| Crystal | Symmetry | System | experiment | Functional | Remark | Result |
|---|---|---|---|---|---|---|
| HfTiN$_{2}$ | Pmmn | Sn substituting for Ti (SnTi), on 1 of 8 sublattice sites | - | r2SCAN | - | density of states within about 0.4 eV of the Fermi level 0.337 states/eV per atom |
| MnBi | P6$_{3}$/mmc | - | ordered moment 4.18 μB (for Mn, 10 K, neutron powder diffraction) | LDA | - | density of states within about 0.2 eV of the Fermi level 0.574 states/eV per atom; spin polarisation near the Fermi level -3.04 %; largest spin moment on one atom 3.424 μB |
| alpha-NaFeO2-type KBiS$_{2}$ | - | (11-20) surface plane, film 4.2 angstroms in thickness | - | PBEsol+D3(BJ) | - | surface energy 0.56 J/m2 |
| Pd6SiGe2 | P-6 | - | - | PW91 | doubtful: it includes the strain energy of another functional's geometry | formation energy -0.54 eV/atom |